{"compound": "Cd1 Ga3 Sb4", "space_group": "P-43m", "method": "r²SCAN", "volume [Å³/atom]": 30.1}
{"compound": "As1 Br1 O1", "space_group": "P21/m", "method": "r²SCAN+rVV10", "volume [Å³/atom]": 21.7}
{"compound": "Ga1 O6 Rb1 Si2", "space_group": "C2221", "method": "r²SCAN", "volume [Å³/atom]": 15.8}
{"compound": "MoCoB4", "space_group": "P-6m2", "method": "r²SCAN", "volume [Å³/atom]": 8.6}
{"compound": "Be2 Cu2 Lu1", "space_group": "I4/mmm", "method": "GGA-PBEsol", "volume [Å³/atom]": 13.1}
{"compound": "Ti2In5", "space_group": "P4/mbm", "method": "r²SCAN", "volume [Å³/atom]": 21.6}
{"compound": "Cl4 Cs2 Hg1", "space_group": "P21/c", "method": "r²SCAN", "volume [Å³/atom]": 36.4, "experimental value": "volume = 34.84 Å³/atom (diffraction)"}
{"compound": "Au1 C2 Li1", "space_group": "P-6m2", "method": "r²SCAN", "volume [Å³/atom]": 16.1}
{"compound": "L12 HoAl3", "method": "r²SCAN", "volume [Å³/atom]": 18.8, "experimental value": "HoAl3 (R-3m): volume = 18.98 Å³/atom (diffraction)"}
{"compound": "Bi1 Cd1 H1 Sr1", "space_group": "P3m1", "method": "r²SCAN", "volume [Å³/atom]": 25.2}
{"compound": "NaVO3", "space_group": "R3c", "method": "LDA", "volume [Å³/atom]": 10.1, "experimental value": "NaVO3 (Cc): volume = 13.74 Å³/atom (diffraction)"}
{"compound": "Ho5 Mg3 P5 S2", "space_group": "P3m1", "method": "GGA-PBEsol", "volume [Å³/atom]": 21.0}